crystal & symmetry & case & observed & theory & volume [Å³ per atom] \\
\hline
4H-GeC & P63mc & +1% biaxial strain in the (0001) plane & - & DFT (r2SCAN) & 12.1 \\
Co$_{2}$Mo & No. 227 & under uniaxial strain of -0.75% in the [001] direction & - & DFT-PBEsol & 11.7 \\
Ga$_{3}$PAsSb & No. 44 & - & - & PET-MAD-S 1.6+D3(BJ) (machine-learned potential) & 23.4 \\
NbTiO$_{4}$ & No. 65 & - & - & DFT-PBEsol & 11.0 \\
Mo2S3 & P21/m & -2.4% biaxial strain in the (100) plane & unstrained Mo2S3 (P21/m): volume 16.48 Å³/atom (diffraction) & DFT-PBE & 16.2 \\
Cs2BaPbCl6 & P4/mmm & - & - & MACE-MPA-0 (machine-learned potential) & 41.2 \\
Ga$_{4}$InAs$_{5}$ & No. 44 & - & - & GFN1-xTB (tight binding) & 24.2 \\
rock-salt NaCl & Fm-3m & - & volume 22.43 Å³/atom (diffraction) & DFT-PBE & 23.2 \\
CuPt-ordered Ga$_{2}$AsSb & - & - & - & PBE+D3 & 26.6 \\
NbTiGe$_{4}$ & No. 22 & - & - & DFT-PBE & 16.3 \\
calcite-type aluminium orthoborate & - & - & volume 7.91 Å³/atom (diffraction) & MACE-MPA-0 (machine-learned potential) & 8.2 \\
BST 50/50 & No. 225 & +0.75% (111) biaxial strain & - & MACE-MPA-0 (machine-learned potential) & 12.8 \\
In$_{3}$NiPd & No. 156 & under uniaxial strain of +1.5% in the [11-20] direction & - & MACE-MPA-0 (machine-learned potential) & 19.6 \\
Ga$_{3}$Au$_{3}$Hf$_{2}$ & No. 38 & under uniaxial strain of -2.4% in the [001] direction & - & DFT-PBEsol & 17.1 \\
PbCdI4 & P3m1 & +3.6% biaxial strain in the (0001) plane & - & r2SCAN+rVV10 & 40.4 \\
GeSi$_{2}$O$_{6}$ & No. 5 & +1.2% (010) biaxial strain & - & DFT (LDA) & 11.9 \\
Sn3SiO8 & P2/m & - & - & DFT-PBEsol & 11.0 \\
TaNb3C2N2 & C2/m & +4.5% biaxial strain in the (100) plane & - & DFT-PBE & 11.6 \\
AuLi$_{3}$O & No. 221 & - & - & DFT-PBE & 12.5 \\
barium yttrium niobate & No. 123 & 67% unlike-species pairs, P4/mmm ordering & Ba2YNbO6 (Fm-3m): volume 14.99 Å³/atom (diffraction) & revPBE & 16.0 \\
SbTe4 & P4/mcc & - & - & DFT-PBE & 33.9 \\
In$_{5}$NP$_{3}$As & No. 1 & Cm-type ordering & - & PET-OMat-S (machine-learned potential) & 24.6 \\
MoW & No. 35 & - & - & CHGNet 0.3.0 (machine-learned potential) & 16.1 \\
Pb$_{2}$RbI$_{5}$ & No. 140 & - & - & PBE+D3(BJ) & 38.9 \\